Calculated properties

With GGA-PBEsol, we obtain for Cl2Pb (space group P4_2/mnm) a m_e* of 0.58 m_e. Calculations on Ag2MgC2O6 (space group R-3) with DFT-LDA yield a volume per atom of 10.6 Å^3/atom. With PBEsol+D3(BJ), we obtain for Ga2SeTe (space group P-6m2) (+1.6% uniaxial deformation along [1-100]) an E_strain of 1.493 meV atom⁻¹ and a stress along the uniaxial loading direction (positive for tension) of 1.230 GPa. With DFT-LDA, we obtain for MoSeTe (space group R3m) ((0001)-plane biaxial strain: -1.2%) a lowest q = 0 optical phonon frequency ν_opt (minus sign if imaginary) of 141.3 cm-1. Calculations on Hf3O8Ti (space group P-4m2) with r²SCAN (remark: doubtful: it includes the strain energy of another functional's geometry) yield a formation energy per atom of -3.58 eV/atom. Calculations on Ga2In3N6Sc (space group C2/m) (+1% uniaxial deformation along [001]) with GGA-PBEsol yield a m_e* of 0.14 m_e. Calculations on BaClF (space group P4/nmm) with SevenNet-l3i5 (machine-learned potential) yield a polycrystalline shear modulus in the Voigt-Reuss-Hill approximation of 15.68 GPa, an isotropic Young's modulus in the Voigt–Reuss–Hill (VRH) scheme of 41.31 GPa, a single-crystal elastic constant C11 of 64.39 GPa, a single-crystal elastic constant C12 of 19.55 GPa, a single-crystal elastic constant C13 of 30.05 GPa and a single-crystal elastic constant C33 of 51.71 GPa. When it is measured, the C11 is 71.9 GPa (sound velocities), the C12 is 28.2 GPa (sound velocities), the C13 is 31.9 GPa (sound velocities) and the C33 is 65.6 GPa (sound velocities). Calculations on GeSi7 (space group C2/m) (+0.75% biaxial strain in the (010) plane) with DFT-LDA yield a computed E_gap of 0.48 eV. Calculations on Al3Ga3In2N8 (space group Pm) with PBE0@PBE yield a computed direct band gap of 3.323 eV. Calculations on Ba2CuWSe6 (space group I4/m) with LAK (remark: doubtful: it includes the strain energy of another functional's geometry) yield a formation energy per atom of -0.90 eV/atom. Calculations on B2 PbTe with GGA-PBE yield an average DOS within approximately ±0.2 eV of the Fermi level of 0.603 states/eV per atom, a Fermi-surface average of v_F of 6.019 10⁵ m/s and an energy difference ΔE vs. the rock salt (B1) structure of 229.0 meV atom⁻¹. Calculations on HfS2 (space group Fd-3m) ((111)-plane biaxial strain: -2%) with GGA-PBEsol yield a computed E_gap of 0.39 eV. As measured, unstrained HfS2 (phase not stated) has a band gap of 2.0 eV (bulk). With SevenNet-0 (machine-learned potential), we obtain for CoGeNiSi (space group P2_1/m) ((001)-plane biaxial strain: -3%) an E_strain of 10.95 meV atom⁻¹ and a mean in-plane normal stress in the tension-positive convention of -4.387 GPa. With PET-OMat-S (machine-learned potential), we obtain for Ge2HfO8Ti (space group C2/m) ((010)-plane biaxial strain: +1%) a volume per atom of 10.9 Å^3/atom. With rSCAN, we obtain for BiCuNiSn (space group P3m1) a volume per atom of 19.1 Å^3/atom. With GGA-PBEsol, we obtain for Si4Sn (space group R3m) a volume per atom of 22.6 Å^3/atom. With GGA-PBEsol, we obtain for AlInN2 (space group R3m) (P = 1.5 GPa) a volume per atom of 12.8 Å^3/atom. Calculations on 3R-WS2 (space group R3m) (-3.6% biaxial strain in the (0001) plane) with HSE06@PBE yield a computed direct band gap of 2.807 eV. In experiments on unstrained WS2 (3R, R3m), the smallest direct gap is 2.06 eV (77 K, A exciton transition energy, exciton binding not added). With GGA-PBE, we obtain for O2Zr (space group I4_1/amd) (cell parameters taken from NbO2) a computed E_gap of 2.94 eV. When unstrained O2Zr (phase not stated) is measured, the band gap is 5.8 eV (indirect). Calculations on AsB2Sb (space group R3m) (+2% uniaxial deformation along [0001]) with GGA-PBE yield a volume per atom of 16.6 Å^3/atom. Calculations on BaCaPb2O6 (space group P4/mmm) with MACE-MPA-0 (machine-learned potential) (remark: without LO-TO splitting) yield a highest optical phonon frequency at Γ of 673 cm-1. With GGA-PBEsol, we obtain for CNNbZr (space group P4/mmm) a B_0 of 290 GPa. With r²SCAN, we obtain for Ga2InSb3 (space group P3m1) (P = 1.5 GPa) a unit-cell parameter a of 4.393 Å, a c-axis length of 10.81 Å, a crystal density of 5.695 g cm⁻³, an avg. NN distance r_NN of 2.659 Å and an average distance from the Ga site to its 4 nearest neighbors of 2.662 Å. With r²SCAN+D3(BJ)-ATM, we obtain for BSb (space group F-43m) a static ε_r of 11.3. With PET-OMAD-S (machine-learned potential), we obtain for ZnSiN2 (space group R3m) (remark: without LO-TO splitting) a highest optical phonon frequency at Γ of 1004 cm-1. Calculations on BiGeInTe4 (space group I-4m2) with GGA-PBEsol yield an average DOS within approximately ±0.2 eV of the Fermi level of 0.373 states/eV per atom. Calculations on a sheet of ZrTe2 (+1.5% biaxial strain in its plane) with revPBE yield a lowest q = 0 optical phonon frequency ν_opt (minus sign if imaginary) of 94.56 cm-1. Calculations on SbSe2Te2V (space group P2/m) ((100)-plane biaxial strain: +1%) with GGA-PBEsol yield a total magnetic moment per atom of 0.00 μB/atom. With PET-OMat-S (machine-learned potential), we obtain for Se2Zn3 (space group P4mm) a volume per atom of 31.3 Å^3/atom. Calculations on O3PbZr (space group Amm2) ((010)-plane biaxial strain: -1.6%) with PET-OMat-S (machine-learned potential) yield an E_strain of 4.939 meV atom⁻¹ and a mean in-plane normal stress in the tension-positive convention of -3.428 GPa. With PET-OMat-S (machine-learned potential), we obtain for MnNiPb2Y2 (space group P-4m2) (remark: without LO-TO splitting) a highest optical phonon frequency at Γ of 207 cm-1. With PBE+D3, we obtain for HgSe4Zn3 (space group P3m1) a volume per atom of 24.4 Å^3/atom.